Calculated properties

According to PBE, AlSc3O6 [No. 8] (uniaxial [010] strain of -0.8%) has a lattice parameter a of 11.46 Å, a lattice constant b of 3.083 Å, a c-axis lattice parameter of 6.766 Å, a theoretical density of 3.721 g/cm3, an average nearest-neighbor distance of 1.981 Å and a shortest O–neighbor distance in the first coordination shell of 1.855 Å.
According to PET-OMat-S+D3(BJ) (machine-learned potential), trigonal Te [P3221] (-4.5% uniaxial strain along [1-100], other dimensions held) (remark: without LO-TO splitting) has a top zone-centre optical mode of 142 cm⁻¹. As measured, unstrained Te (trigonal, P3121) has a highest zone-centre phonon of 140 cm⁻¹ (300 K, Raman scattering).
At the PBE level, SrPbSn2O6 [Pmn21] shows a theoretical density of 7.521 g/cm3, an average nearest-neighbor distance of 2.181 Å, a lattice parameter a of 8.207 Å, a lattice constant b of 5.822 Å, a c-axis lattice parameter of 5.805 Å and a ⟨d⟩ from the Sn site to its 6 NNs of 2.098 Å.
According to PBE+D3(BJ), ordered InSe0.75S0.25 [No. 156] has a lattice parameter a of 3.986 Å, a c-axis lattice parameter of 16.41 Å, a theoretical density of 5.355 g/cm3 and an average nearest-neighbor distance of 2.624 Å.